Computed values

formula, symmetry, case, measured, method, remark, bulk modulus [GPa]
NbP (niobium phosphide), P63/mmc, input structure: wurtzite (B4), NbP (I41md): bulk modulus 207 GPa (synchrotron XRD in a diamond anvil cell), AM05, -, 147
ordered In0.5Al0.5Sb, P-4m2, -, -, DFT-LDA, -, 53
In2GaN2As, Imm2, -, -, DFT (PBEsol), -, 108
Sc2O2Se, I4/mmm, -, -, MACE-MPA-0 (machine-learned potential), -, 85
Ag3IBr2, P-3m1, -, -, GFN1-xTB (tight binding), -, 55
WMoSe6, P4/mmm, -, -, PET-MAD-S 1.6 (machine-learned potential), -, 76
ordered Sc0.5In0.5N, P4/mmm, -, -, r2SCAN meta-GGA, -, 198
SiTiN2, R-3m, -, -, SevenNet-l3i5 (machine-learned potential), -, 314
Ba2Ag2CS, P-6m2, -, -, PET-MAD-S 1.6 (machine-learned potential), -, 36
Nb2WTaO8, Pmmm, -, -, PET-OMat-S (machine-learned potential), doubtful: it relaxed to a cell whose proportions differ from the given one's by over 8%, 211
In5BP2As4, P1, -, -, PET-OMAD-S+D3(BJ) (machine-learned potential), -, 56
NdB6 (neodymium hexaboride), Pm-3m, -, "bulk modulus 205 GPa (single crystal, 200 K, ultrasonic)", DFT (PBEsol), -, 168
Li2SeO4, Cmcm, -, -, MACE-MPA-0 (machine-learned potential), -, 54
Li4GeCS6, Cm, -, -, PET-MAD-S 1.6 (machine-learned potential), -, 28
rock-salt germanium selenide, -, -, GeSe (Pnma): bulk modulus 37.9 GPa, DFT (PBE), -, 59
In8N7Sb, Cm, -, -, SevenNet-l3i5 (machine-learned potential), -, 102